DFT results

crystal	symmetry	system	method	remark	result	measured
příbramite (CuSbSe2)	Pnma	-3% biaxial strain in the (010) plane, other dimensions held	PET-OMAD-S (machine-learned potential)	-	strain energy 14.75 meV atom⁻¹; half-trace of the in-plane stress tensor (compression negative) -3.730 GPa	-
γ-copper monobromide	-	+0.8% uniaxial deformation along [110]	PBEsol	-	atomic volume 21.9 Å^3/atom	unstrained CuBr (F-43m): volume = 23.09 Å³/atom (diffraction)
MoRuN2	C2/c, No. 15	-	PBE	doubtful: the cells may differ in a second way, such as a distortion that only some of them made, so their differences needn't come from the stated change	mean density of states in a window of roughly ±0.4 eV centred on E_F 0.680 states/eV per atom; energy per atom referenced to the Cmc21 atomic arrangement 18.22 meV atom⁻¹	-
WMo2	P-3m1, No. 164	-	PET-OMat-S (machine-learned potential)	-	atomic volume 15.9 Å^3/atom	-
TiSSe	P2/m, No. 10	-	PBE+D3(BJ)	-	avg. NN distance at the Ti site (6 neighbors) 2.475 Å	-
AlGa3B4N4Sb4	P-6m2	-	PBE+D3(BJ)	-	calculated energy gap 0.00 eV	-
CdZnTe2	P-4m2	-2% biaxial strain in the (001) plane	SevenNet-0 (machine-learned potential)	-	atomic volume 32.3 Å^3/atom	-
chalcopyrite magnesium silicon nitride	-	-2.4% equibiaxial strain in (001)	LDA	-	atomic volume 10.2 Å^3/atom	-
FeBr2 (iron dibromide)	-	two-dimensional crystal	r2SCAN	-	mean density of states in a window of roughly ±0.2 eV centred on E_F 0.873 states/eV per atom; spin polarization near E_F -100 %; maximum local spin moment 3.584 μB	-
Ba3ZrSn2O9	Cmmm	-	r2SCAN	doubtful	harmonic average of the effective mass of holes over crystal directions 1.169 m0	-
PbRuO4	Cmmm, No. 65	at p = 12 GPa	LDA	-	calculated energy gap 0.00 eV	-
MnFe2CoNi8	C2/m, No. 12	+1% uniaxial deformation along [100]	PBE	-	cell parameter a 8.808 Å; b-axis length 4.986 Å; cell parameter along the c axis 6.139 Å; calculated density 8.564 g/cm³; mean NN distance 2.486 Å; distance from manganese to the closest atom in its first coordination shell 2.493 Å	-
antifluorite Mg2Sn	Fm-3m	-	PBE+D3(BJ)	-	formation energy from the elements -0.19 eV/atom	formation enthalpy = -78.4 kJ/mol
LaPbAlTiO6	F-43m, No. 216	-	HSE06	-	calculated min. direct gap 4.108 eV	-
Cs4ZnCl6	Im-3m, No. 229	-1.5% uniaxial deformation along [001]	PBEsol	-	calculated density 3.070 g/cm³; mean NN distance 2.818 Å; distance from cesium to the closest atom in its first coordination shell 3.374 Å; maximum first-shell Cs–neighbour separation r_max 3.407 Å; avg. transverse strain ε_T 0.456 %	-
TiSn3O8	Immm, No. 71	-1.5% uniaxial deformation along [100]	PBE	-	maximum first-shell Ti–neighbour separation r_max 2.034 Å; avg. transverse strain ε_T 0.537 %	-
ordered Sn0.5Si0.5C	P63mc, No. 186	+3% shear deformation between [1-100] and [0001]	PBEsol	-	calculated energy gap 0.99 eV	-
In3PNSb	Imm2	-	MACE-MPA-0 (machine-learned potential)	-	atomic volume 25.1 Å^3/atom	-
Ba4BiSb	I4mm, No. 107	-1% equibiaxial strain in (001)	PET-OMat-S (machine-learned potential)	-	atomic volume 44.7 Å^3/atom	-
ordered Zr0.5Ti0.5H	Pmmm, No. 47	-2% equibiaxial strain in (010)	LAK	-	calculated energy gap 0.00 eV	-
Y3Sc2BN6	P2/m, No. 10	-	r2SCAN	-	avg. NN distance at the B site (4 neighbors) 2.035 Å	-
cubic BaMoO3	-	-	PET-OMat-S (machine-learned potential)	-	polycrystalline longitudinal sound velocity 5.856 km/s; isotropic aggregate V_S 2.953 km/s; θ_D^el 407.6 K	-
PdNiGe2	Pmn21, No. 31	-	PBE	-	atomic volume 15.4 Å^3/atom	-
TaSbO5	I4mm, No. 107	-	PBE	doubtful: it includes the strain energy of another functional's geometry	formation energy from the elements -1.83 eV/atom	-
BaSr2Ti3O9	P-3m1, No. 164	-	MACE-MPA-0+D3(BJ) (machine-learned potential)	-	G_H 112.6 GPa; E_VRH 279.6 GPa; stiffness matrix element C11 335.0 GPa; stiffness matrix element C12 106.2 GPa; stiffness matrix element C13 101.5 GPa; stiffness matrix element C33 335.2 GPa	-
AlN	F-43m	-	optB86b-vdW	-	bulk modulus B_0 199 GPa	AlN (P63mc): bulk modulus = 211 GPa
RbNaLi2O2	Pmn21, No. 31	+2.4% uniaxial deformation along [001]	PBEsol	-	harmonic average of the effective mass of holes over crystal directions 1.828 m0; strain energy 0.437 meV atom⁻¹; axial stress under uniaxial loading (tensile positive) 0.595 GPa	-
FeCo2NiAl8	P4/mmm	at 4 GPa	SCAN	-	mean density of states in a window of roughly ±0.4 eV centred on E_F 0.543 states/eV per atom	-
InSn	P3m1, No. 156	-	rSCAN	-	mean density of states in a window of roughly ±0.2 eV centred on E_F 0.472 states/eV per atom; ⟨v_F⟩ 10.12 10⁵ m/s	-
InAlO3	R3m, No. 160	+0.8% uniaxial deformation along [0001]	PBE	-	calculated energy gap 2.02 eV	-
marcasite-type iron diselenide	-	+2.4% strain along [010], no Poisson relaxation	HSE06	doubtful: the k-points may have missed a band edge, or a crossing of bands	calculated energy gap 1.58 eV	unstrained FeSe2 (orthorhombic, Pnnm): band gap = 1.0 eV
ordered Ta0.5Nb0.5N	Imm2, No. 44	(001)-plane biaxial strain: +2.4%, cell clamped out of plane	PBEsol	-	mean NN distance 2.240 Å; distance from niobium to the closest atom in its first coordination shell 2.239 Å; maximum first-shell Nb–neighbour separation r_max 2.264 Å	-